{"compound": "(110) Au₂YMg surface", "space_group": "P4/mmm", "system": "film thickness 4.8 Å", "method": "HSE12s", "calculated band gap [eV]": 0.00}
{"compound": "Al₈C₃N₄", "space_group": "R3̄m", "system": "substitutional tantalum impurity at the aluminum site (Ta(Al)) (next to 3 C), on 1 of 24 sublattice sites", "method": "r2SCAN+SOC", "density of states within about 0.4 eV of the Fermi level [states/eV per atom]": 0.109}
{"compound": "RuSeTe", "space_group": "P2₁3", "method": "r2SCAN", "calculated widest gap near the Fermi level [eV]": 0.564, "calculated gap between filled and empty levels [eV]": 0.564}
{"compound": "SnCo₂Mn", "space_group": "Fm3̄m", "system": "substitutional niobium impurity at the tin site (Nb(Sn)), on 1 of 8 sublattice sites", "method": "BEEF-vdW", "remark": "doubtful: it includes the strain energy of another functional's geometry", "substitution energy [eV]": -0.26}
{"compound": "Sr2SnO4", "space_group": "P42/ncm", "system": "Na substituting for Sn, 1 in 4", "method": "optB88-vdW", "net spin moment of the cell [μB]": 3, "largest spin moment on one atom [μB]": 0.658}
{"compound": "Zn₅BeS₃Se₃", "space_group": "Cm", "system": "substitutional arsenic impurity at the sulfur site (As(S)) (site 2 of 3), on 1 of 9 sublattice sites", "method": "SCAN+rVV10", "remark": "doubtful: it includes the strain energy of another functional's geometry", "substitution energy [eV]": 2.73}
{"compound": "(110) PdBaGe surface", "space_group": "P2₁3", "system": "film thickness 14.3 Å", "method": "HSE06", "remark": "doubtful: it includes the strain energy of another functional's geometry", "surface energy [J/m²]": 0.78}
{"compound": "(101̄0) Cu₂RhSc₃ surface", "space_group": "P3̄m1", "system": "film thickness 11.8 Å", "method": "PBEsol", "surface energy [J/m²]": 1.70}
{"compound": "Pt3CuAl6", "space_group": "P3m1", "system": "(11-20) surface, 4.2 Å film", "method": "HSE06", "work function [eV]": 4.71}
{"compound": "MnFe", "space_group": "P-3m1", "system": "(10-10) surface, 8.5 Å film", "method": "PBEsol", "remark": "doubtful", "calculated band gap [eV]": 0.00}
{"compound": "ZnAuPd₂", "space_group": "P4/mmm", "method": "r2SCAN", "elastic constant C33 [GPa]": 182.9, "elastic constant C44 [GPa]": 81.31, "Poisson's ratio (Hill average)": 0.384, "longitudinal speed of sound in a polycrystal [km/s]": 4.085, "transverse speed of sound in a polycrystal [km/s]": 1.775, "elastic Debye temperature [K]": 240.7}
{"compound": "scheelite calcium tungstate", "system": "substitutional yttrium impurity at the calcium site (Y(Ca)), Y doping level: 25%", "method": "PBEsol+SOC", "calculated widest gap near the Fermi level [eV]": 3.712, "calculated gap between filled and empty levels [eV]": 0.000}
{"compound": "(010) Mo₂WGe₆ surface", "space_group": "Immm", "system": "film thickness 8.2 Å", "method": "r2SCAN+SOC", "remark": "doubtful: it includes the strain energy of another functional's geometry", "surface energy [J/m²]": 1.54}
{"compound": "(100) MoYN₃ surface", "space_group": "Ama2", "system": "film thickness 11.2 Å", "method": "HSE06", "electron affinity [eV]": 2.60}
{"compound": "alpha-silver gallium oxide", "space_group": "R3̄m", "system": "substitutional hydrogen impurity at the oxygen site (H(O)), on 1 of 14 sublattice sites", "method": "SevenNet-0 (machine-learned potential)", "substitution energy [eV]": 2.81}
{"compound": "Ti₄MgS₈", "space_group": "R3̄m", "system": "substitutional nitrogen impurity at the sulfur site (N(S)) (3-fold site), on 1 of 32 sublattice sites", "method": "vdW-DF3-opt1", "density of states within about 0.4 eV of the Fermi level [states/eV per atom]": 0.444}
{"compound": "γ-gallium selenide", "system": "substitutional vanadium impurity at the selenium site (site 2 of 2), on 1 of 14 sublattice sites", "method": "HSE06+SOC", "remark": "doubtful", "calculated widest gap near the Fermi level [eV]": 0.991, "calculated gap between filled and empty levels [eV]": 0.991, "observed": "undoped GaSe (R3m): band gap 2.01 eV (295 K, photoluminescence peak)"}
{"compound": "AgMgO₂", "space_group": "Cmmm", "method": "SevenNet-0 (machine-learned potential)", "formation energy [eV per atom]": -1.33}
{"compound": "(100) VCaAs₂O₈ surface", "space_group": "C2/m", "system": "film thickness 4.0 Å", "method": "HSEsol", "ionization energy [eV]": 6.55}
{"compound": "platinum dialuminide", "system": "(311)-oriented slab, ~7 Å thick", "method": "HISS", "work function [eV]": 4.52}
{"compound": "Ir₃Ru", "space_group": "Pm3̄m", "system": "neutral iridium-on-ruthenium antisite (Ir(Ru)), supercell size: 32 atoms", "method": "HISS", "density of states within about 0.4 eV of the Fermi level [states/eV per atom]": 0.621}
{"compound": "palmierite-type strontium orthovanadate", "system": "substitutional rubidium impurity at the strontium site (Rb(Sr)) (6-fold site), on 1 of 12 sublattice sites", "method": "r2SCAN", "substitution energy [eV]": 5.77}
{"compound": "TeSe₂", "space_group": "C2", "system": "2D sheet, layer number N = 1", "method": "G0W0+BSE", "binding energy of the lowest direct exciton [eV]": 0.989, "energy of the lowest bright exciton [eV]": 2.538}
{"compound": "Mg₂PN₃", "space_group": "Cmc2₁", "system": "substitutional cobalt impurity at the magnesium site (Co(Mg)), on 1 of 12 sublattice sites", "method": "HLE17", "net spin moment of the cell [μB]": 3, "largest spin moment on one atom [μB]": 2.492}